## PtS₂Se₂Ti [P3̄m1], at a pressure of 3 GPa
r2SCAN+D3(BJ) results
a: 3.515 angstrom
lattice constant c: 10.62 angstrom
mass per unit volume: 6.797 g/cm3
mean NN distance: 2.453 angstrom
minimum first-shell coordination distance d_min of Se: 2.532 angstrom
distance from selenium to the furthest atom in its first coordination sphere: 2.532 angstrom

## BaHfN2 [P4/nmm]
PET-OMat-S (machine-learned potential) results
formation energy from the elements: -1.40 eV per atom

## rutile molybdenum(IV) oxide
GGA-PBEsol results
remark: without LO-TO splitting
maximum zone-center phonon frequency (no LO-TO splitting): 618 cm-1
experiment: MoO2 (monoclinic, P21/c): highest zone-centre phonon 740 cm⁻¹ (film, Raman spectroscopy)

## Cd3Se2Te [P3m1]
HSE06 results
formation energy from the elements: -0.70 eV per atom

## FeNb₃ [Fm3̄m]
HSE06 results
remark: doubtful: a missing or small moment may come from starting with too little spin, or none
formation energy from the elements: 0.35 eV per atom

## AsPS₆Sn₂ [R3]
optB88-vdW results
calculated energy band gap: 0.94 eV

## TiCrRu5Ir [Amm2], at 8 GPa
GGA-PBEsol results
average volume per atom: 13.1 Å^3/atom

## La2YO3 [C2/m]
HSE06 results
average volume per atom: 15.8 Å^3/atom

## VRu2 [Immm], +1.6% biaxial strain in the (100) plane
r²SCAN results
frequency of the lowest Γ-point optical mode (negative values denote imaginary frequencies): 70.59 cm-1

## dibismuth triselenide (Bi₂Se₃) [R3̄c], with the lattice vectors of Bi₂S₃
r²SCAN results
mean NN distance: 2.793 angstrom
average Se-site bond length (4 nearest neighbors): 2.837 angstrom

## M-type lutetium orthotantalate, ε_biax = -2.4% in the (001) plane
GGA-PBEsol results
average volume per atom: 11.4 Å^3/atom
experiment: unstrained LuTaO4 (P2/c): volume 11.92 Å³/atom (diffraction)

## monoclinic AlNbO4 [C2/m]
r²SCAN results
remark: without LO-TO splitting
maximum zone-center phonon frequency (no LO-TO splitting): 935 cm-1

## copper germanium sulphide (Cu₂GeS₃) [Imm2], -1.5% axial strain in the [010] direction
HSE06 results
remark: doubtful
calculated energy band gap: 0.75 eV
experiment: unstrained Cu2GeS3 (Cc): band gap 1.59 eV (exciton photoluminescence)

## dicadmium stannate (Cd₂SnO₄) [Pbam], +1.5% axial strain in the [001] direction
GGA-PBEsol results
frequency of the lowest Γ-point optical mode (negative values denote imaginary frequencies): 74.86 cm-1
average lattice thermal conductivity at 300 K: 5.562 W/(m·K)
isotropic average of the lattice thermal conductivity tensor at 300 K in the absence of isotopic disorder: 5.608 W/(m·K)

## CdHg₃Te₄ [I4̄2m]
HSE06 results
calculated minimum direct band gap: 0.274 eV

## Zr3Ti3Te4 [Amm2], +2% uniaxial strain along [100]
rVV10 results
energy difference ΔE with respect to the unstrained lattice: 4.567 meV atom⁻¹
uniaxial tensile stress (negative in compression): 2.947 GPa

## Ba₂SSe₅ [C2]
r²SCAN results
remark: doubtful: the cell and its end members may not have kept one structure
energy relative to the composition-weighted average of BaS₃ and BaSe₃ in their Aea2 forms: 23.42 meV atom⁻¹

## AgAl₃Ru₄Ti₂ [P4mm]
HSE06 results
electronic DOS in a window of about ±0.2 eV centered on the Fermi energy: 0.271 states/eV per atom

## Ca₃Zn [P6̄m2]
LDA results
electronic DOS in a window of about ±0.2 eV centered on the Fermi energy: 1.183 states/eV per atom

## AuOSeY [Cmme]
MACE-MPA-0 (machine-learned potential) results
frequency of the lowest Γ-point optical mode (negative values denote imaginary frequencies): 26.69 cm-1

## lithium gallium diselenide (LiGaSe₂) [P4̄m2]
PET-MAD-S 1.6 (machine-learned potential) results
remark: without LO-TO splitting
maximum zone-center phonon frequency (no LO-TO splitting): 368 cm-1

## ScCu2GaO4 [P-3m1]
r²SCAN results
formation energy from the elements: -2.02 eV per atom

## V₂W [I4/mmm], with the lattice vectors of Nb₂W
WC results
electronic DOS in a window of about ±0.2 eV centered on the Fermi energy: 1.524 states/eV per atom
mean Fermi speed: 2.943 10⁵ m/s

## Ba₂MnO₆Te [Fm3̄m], ε_biax = +0.75% in the (001) plane
HSE06 results
remark: not the ground state
largest on-site spin moment: 4.421 Bohr magnetons
energy difference ΔE with respect to the unstrained lattice: 0.909 meV atom⁻¹
average in-plane stress (tensile positive): 1.396 GPa
experiment: unstrained Ba2MnO6Te (Fm-3m): ordered moment 4.34 μB (for Mn, 2.1 K, neutron powder diffraction)

## GeSi₃V₂W₂ [Pm]
mBEEF results
remark: doubtful: it includes the strain energy of another functional's geometry
formation energy from the elements: -0.05 eV per atom

## Li₄RaSb₂ [R3̄m], ε_biax = -1% in the (0001) plane
HSE06 results
a: 4.741 angstrom
lattice constant c: 26.97 angstrom
mass per unit volume: 4.719 g/cm3
mean NN distance: 2.907 angstrom
minimum first-shell coordination distance d_min of Sb: 2.757 angstrom
distance from antimony to the furthest atom in its first coordination sphere: 3.003 angstrom

## Pt₃SnSr₂ [R3̄m]
HSE06 results
formation energy from the elements: -0.91 eV per atom

## BiCd₄P₂Rb [R3̄m]
GGA-PBEsol results
frequency of the lowest Γ-point optical mode (negative values denote imaginary frequencies): 25.46 cm-1

## YScGa2N4 [P4/mmm]
rVV10 results
electronic DOS in a window of about ±0.2 eV centered on the Fermi energy: 0.132 states/eV per atom

## dibarium germanate (Ba₂GeO₄) [Fddd]
SCAN+rVV10 results
average volume per atom: 18.2 Å^3/atom

## AsNb₈P₇ [Cmm2], at a pressure of 3 GPa
SevenNet-0 (machine-learned potential) results
remark: without LO-TO splitting
maximum zone-center phonon frequency (no LO-TO splitting): 339 cm-1

## GaIn₂O₆Sc [P6̄m2]
r²SCAN results
conduction-band effective mass: 0.27 m₀